Calculations on K2MnCl4Br2 (I4/mmm) with DFT (r2SCAN) yield a volume of 27.1 Å³/atom.
Calculations on Hf4TeSe3H4I4 (R3m) with MACE-MPA-0+D3(BJ) (machine-learned potential) yield a bulk modulus of 40 GPa.
Calculations on the (110) face of Sc3GaO (Cmcm) (12.7 Å thick) with r2SCAN+D3(BJ)-ATM yield a theoretical band gap of 0.00 eV.
With rev-vdW-DF2, we obtain for a 2D form of Pb2SBr2 (Cmcm) (2-layer stack) a theoretical band gap of 1.86 eV.
With hybrid DFT (HSE06), we obtain for the (0001) face of VMo4 (R-3m) (8.9 Å thick) a theoretical band gap of 0.00 eV.
With r2SCAN+rVV10, we obtain for Sn substituting for Sb in Ba2ScSbO6 (Fm-3m) (1 in 4) a theoretical widest gap near the Fermi level of 4.088 eV and a theoretical gap between filled and empty levels of 0.000 eV. When undoped Ba2ScSbO6 (Fm-3m) is measured, the band gap is 4.2 eV (powder, diffuse reflectance).
Calculations on the point defect V_Pt^0 in Ti2IrPtCu2Al2 (P-4m2) (32-atom supercell) with HISS yield a density of states within about 0.4 eV of the Fermi level of 0.400 states/eV per atom.
With DFT (r2SCAN), we obtain for B3 magnesium sulfide a bulk modulus of 61 GPa. Measurements on MgS (Fm-3m) find a bulk modulus of 78.9 GPa.